compound  space group  case  functional  remark  result  expt.
PbFBr  -  sheet  GW (G₀W₀@r2SCAN)  -  calculated VBM–CBM gap 5.13 eV  -
FePTa$_4$  P4/mcc, #124  +2.4% biaxial strain parallel to (001), zero out-of-plane strain  r2SCAN meta-GGA  -  DOS within ~0.4 eV of E$_F$ 0.766 states/eV per atom; energy relative to the unstrained structure 29.36 meV atom⁻¹; mean in-plane stress σ$_∥$ (positive = tensile) 11.89 GPa  -
Br$_3$C$_6$Cl$_3$  C2/c, #15  -  r2SCAN+D3(BJ)  -  ρ$_{calc}$ 2.817 g cm⁻³; mean distance to the closest neighbouring atom 1.596 angstrom; cell parameter a 10.62 angstrom; unit-cell parameter b 14.57 angstrom; cell length c 7.804 angstrom; β (conventional cell) 125.3 deg  -
Ag$_6$InNi$_3$Sb  Cm, #8  under uniaxial strain of -1% in the [010] direction  PBEsol+DMFT  -  largest screened d-shell local moment in the paramagnetic phase 0.261 Bohr magnetons; maximum instantaneous local moment of a d shell 0.978 Bohr magnetons; quasiparticle mass enhancement 1.628  -
Pb$_2$SrTe$_3$  Immm, #71  -  PET-OMat-S (machine-learned potential)  -  formation enthalpy -0.85 eV per atom  -
Pt$_3$SnTe$_8$  P-3m1, #164  ε$_{biax}$ = +2% in the (0001) plane  r2SCAN+D3(BJ)  -  cell parameter a 4.150 angstrom; cell length c 21.35 angstrom; ρ$_{calc}$ 8.996 g cm⁻³; mean distance to the closest neighbouring atom 2.792 angstrom; minimum first-shell distance around Te 2.720 angstrom; d$_{max}$ from Te to its first coordination shell 3.452 angstrom  -
La3Cu4Sn4  I-43m  -  r2SCAN meta-GGA  -  reflectivity R(λ = 589 nm) 57.69 %; 589 nm refractive index 2.820; imaginary refractive index (589 nm) 3.474; 193 nm refractive index 0.984; imaginary refractive index (193 nm) 1.929  -
Zn3Al2S5Se  R3  +3% biaxial strain in the (0001) plane, other dimensions held  DFT-LDA  -  calculated minimum vertical band gap 1.840 eV  -
Cd$_2$Hg$_4$S$_3$Se$_3$  P1, #1  -  GGA-PBEsol  -  volume per atom 26.9 A^3/atom  -
O$_3$RuSr  P6$_3$mc, #186  -  DFT-LDA  doubtful: it includes the strain energy of another functional's geometry  formation enthalpy -2.09 eV per atom  -
InLiO2  P63/mmc  -  r2SCAN meta-GGA  -  volume per atom 13.5 A^3/atom  -
ilmenite-type LiNbO3  R-3  +2.25% uniaxial strain along [1-100]  r2SCAN meta-GGA  doubtful  hole effective mass (harmonic mean over directions) 1.802 m_e  -
Al2Ga2P3As  P3m1  -  GGA-PBEsol  -  formation enthalpy -0.44 eV per atom  -
S$_3$SnSr$_2$  C2/c, #15  -  PBEsol+D3  doubtful  conduction-band effective mass 0.64 m_e  -
V2Ti4C3N3  P3m1  -  PBEsol+DMFT  -  largest screened d-shell local moment in the paramagnetic phase 0.285 Bohr magnetons; maximum instantaneous local moment of a d shell 1.752 Bohr magnetons; quasiparticle mass enhancement 1.267  -
zinc-blende HgSe  F-43m  -  GGA-PBEsol  -  volume per atom 29.0 A^3/atom  volume 28.15 Å³/atom (diffraction)